Computed values

Ga5N3As2 (R3m), on the lattice of Ga5N3P2; PBEsol; density of states within about 0.2 eV of the Fermi level: 0.112 states/eV per atom
NaMgBi (F-43m); r2SCAN0; theoretical smallest direct gap: 1.491 eV
tetragonal Ge4 Ta3 Te4 Zr1 (I4mm, #107); HSE06+D3(BJ); density of states within about 0.4 eV of the Fermi level: 0.340 states/eV per atom
Ga (Cmcm), at 12 GPa; PBEsol; volume: 16 Å³/atom; vs lab value: Ga (Cmcm) at ambient pressure: volume = 18.68 Å³/atom (257 K, diffraction)